Computed values

[PBEsol] CoFe (Cmme), (001) surface, 7.9 Å film: magnetic moment = 2.18 μB/atom
[PBEsol] hexagonal Ga₂InP₃(101̄0) (P6₃mc), 6.8 Å film: computed smallest direct gap = 1.115 eV
[HSE03] trigonal Mg₂BeS₂Se (P3m1), neutral Se_{S} (next to 3 Be and 1 Mg), 24-atom cell: computed widest gap near the Fermi level = 3.322 eV, computed gap between filled and empty levels = 3.322 eV
[PBE] mattagamite (CoTe₂), (010) surface, 9.4 Å film (remark: doubtful): magnetic moment = 0.04 μB/atom
[r2SCAN+rVV10] orthorhombic NbAlO₄(010) (Pbcn), 5.6 Å film: electron affinity = 3.43 eV
[HSE06] monoclinic ordered Sn₀.₂₅Ge₀.₅Si₀.₂₅O₂ (Pm): computed band gap = 3.63 eV
[revPBE] tetragonal InAu(110) (P4/mmm), 10.7 Å film (remark: doubtful: it includes the strain energy of another functional's geometry): surface energy = 0.20 J/m2
[PBE] TaAs (P-6m2), neutral B interstitial, 36-atom cell, As-rich (remark: doubtful: it includes the strain energy of another functional's geometry): formation energy = 2.31 eV
[PBEsol] rhombohedral Sn₂PbAu₂Mg (R3m): lattice constant a = 4.599 Å, lattice constant c = 23.84 Å, density = 9.841 g/cm³, mean distance to the nearest neighbour = 2.798 Å, shortest distance between two atoms = 2.735 Å
[PBE0] AlPS2Se2 (P-4), neutral P vacancy, 24-atom cell (remark: doubtful): net spin moment of the cell = 1 μB
[rev-vdW-DF2] α-TiCl₃ (R3̄), freestanding sheet, 2 layers: mean distance to the nearest neighbour = 2.413 Å, height between the outermost atoms = 8.689 Å, mean spacing of the layers = 5.873 Å
[rev-vdW-DF2] 2H-WS₂ (P6₃/mmc), freestanding sheet, 3 layers: electron affinity = 4.22 eV [experimental value: WS2 (R3m): electron affinity 3.62 eV (film, 1 layer, inverse photoemission with UPS)]